DFT results

Within DFT (r2SCAN), S substituting for Te (site 2 of 2) in La4GeTe3 (Cmmm) (1 in 12) is found to have a substitution energy of -1.01 eV.
A neutral Al antisite on the Ru site (next to 4 Al, 9 Cu and 1 Ru) in trigonal Ru<sub>2</sub>Cu<sub>7</sub>Al<sub>3</sub> intermetallic (P3m1) (relative to the pure elements, supercell of 36 atoms) was studied in optB88-vdW (remark: doubtful: it includes the strain energy of another functional's geometry), where its defect formation energy equals -1.02 eV.
Within DFT-PBEsol, a neutral Ta antisite on the Nb site (site 2 of 3) in orthorhombic tantalum niobium nitride (TaNb<sub>3</sub>N<sub>4</sub>) (Amm2) (relative to the pure elements, supercell of 24 atoms) is found to have a defect formation energy of -0.02 eV.
A neutral H interstitial in rhombohedral sodium lanthanum iron oxide (NaLa<sub>2</sub>FeO<sub>6</sub>) (R-3) (relative to the pure elements, supercell of 30 atoms) was studied in GAM (remark: doubtful: it includes the strain energy of another functional's geometry), where its defect formation energy equals -0.19 eV.
Within DFT-PBEsol, a neutral Au vacancy (site 3 of 3) in monoclinic Pd<sub>3</sub>Au<sub>2</sub>Al intermetallic (C2/m) (36-atom host supercell) is found to have a density of states within about 0.4 eV of the Fermi level of 0.313 states/eV per atom.
Within DFT (r2SCAN), tetragonal ZrS (zirconium monosulfide) (P4/nmm) is found to have a lattice constant a of 3.600 Å and a lattice constant c of 5.553 Å. In the lab, it shows a = 3.55, c = 6.31 Å (diffraction).
In-site Ag in trigonal Mg<sub>6</sub>PtIn<sub>2</sub> intermetallic (P31m) (on 1 of 12 sublattice sites) was studied in mBEEF (remark: doubtful: it includes the strain energy of another functional's geometry), where its substitution energy equals -0.08 eV.
The (100) face of orthorhombic K<sub>3</sub>H<sub>2</sub>F (Immm) (film 5.8 angstroms in thickness) was studied in DFT (r2SCAN), where its surface energy equals 0.39 J/m².
Within DFT (r2SCAN), the (110) face of monoclinic MgMnBi<sub>2</sub>S<sub>4</sub>Br<sub>2</sub> (C2/m) (film 11.1 angstroms in thickness) (remark: not the ground state) is found to have a largest spin moment on one atom of 4.481 μB.
A neutral Sc vacancy in tetragonal Mg<sub>3</sub>Sc<sub>2</sub>Au<sub>2</sub>Zn intermetallic (P-4m2) (32-atom host supercell) was studied in DFT-PBEsol, where its density of states within about 0.4 eV of the Fermi level equals 0.563 states/eV per atom.
Within DFT (r2SCAN), the neutral Ga self-interstitial in monoclinic Ga<sub>5</sub>P<sub>4</sub>Sb (Cm) (30-atom host supercell) is found to have a largest shift of a host atom of 0.193 Å.
Within EAM (force field), Ta4W5 (P-3m1) is found to have a lowest optical phonon at the zone centre (negative if imaginary) of 88.62 cm⁻¹.
A neutral Fe antisite on the Ir site in tetragonal FeIr<sub>4</sub>ZnGa<sub>2</sub> intermetallic (P4/mmm) (relative to the pure elements, supercell of 32 atoms) was studied in SevenNet-l3i5 (machine-learned potential) (remark: doubtful: it relaxed to a cell whose proportions differ from the given one's by over 8%), where its defect formation energy equals 0.59 eV.
GeSiO4 (I41md) was studied in HSE06@PBE, where its computed band gap equals 4.99 eV.
Co4GaSe8 (I-4m2) was studied in DFT (r2SCAN), where its lattice constant a equals 7.104 Å and its lattice constant c equals 10.06 Å.
Within MS-PBEl, Hf2Pd2Te7Cl (P-3m1) (middle pair) (remark: doubtful: it includes the strain energy of another functional's geometry) is found to have an interaction energy of the pair (negative for attraction) of 1.202 eV.